When Ba2HFCl2 (space group No. 115) is calculated with HSE12, the volume is 23.3 A^3/atom.
When HgAg2GeS4 (space group No. 121) (ε_biax = -2% in the (001) plane) is calculated with PET-OMAD-S (machine-learned potential), the volume is 22.1 A^3/atom.
Measurements on unstrained NbLaBa2O6 (C2/m) find a volume of 16.10 Å³/atom (diffraction). We ran HSE06 on NbLaBa2O6 (space group No. 12) (uniaxial [100] strain of +1%) and found that its volume is 16.1 A^3/atom.
We ran LDA on KRbMg3GeP4 (space group P2) (+1.2% uniaxial strain along [001]) and found that its volume is 24.0 A^3/atom.